Calculated properties

crystal; symmetry; case; functional; remark; theoretical band gap [eV]; experiment
LiNb3O8; #14; -; r2SCANh; -; 4.5; band gap 3.76 eV (powder, diffuse reflectance)
CsSmCdSe3; #63; using the r2SCAN-rVV10 relaxed structure; CAM-B3LYP; 4f levels left out; 5.6; band gap 2.47 eV (single crystal, (010) face)
KEuGeS4; #4; using the r2SCAN-rVV10 relaxed structure; TASK; -; 0.0; band gap 1.71 eV
Rb(H2SeO3)(HSeO3); P212121; on the r2SCAN structure; HISS; -; 6.3; optical gap 4.84 eV (single crystal, 293 K, optical absorption edge)
Pb3(B3O7)(NO3); #62; -; HSE06+D3; -; 4.6; -
InPS4; #82; using the r²SCAN-relaxed structure; G0W0@HSE06; -; 4.2; band gap 3.44 eV
IrS2; Pnma; -; hybrid DFT (HSE06); -; 1.4; optical gap 0.9 eV (300 K, direct)
Ru2VGe; Fm-3m; -; PBE0; -; 0.6; -
cubic Y2O3; Ia-3; on the r2SCAN structure; HISS; -; 6.4; band gap 5.5 eV
LiSrAl3N4; #2; using the r²SCAN-relaxed structure; G0W0@PBE; -; 4.5; optical gap 4.7 eV
Ba3V4O13; #15; -; PBE0; -; 5.5; -
RbPb2Br5; #140; using the r2SCAN-rVV10 relaxed structure; r2SCAN0; -; 4.8; optical gap 3.51 eV (tetragonal layered, powder, optical absorption spectroscopy)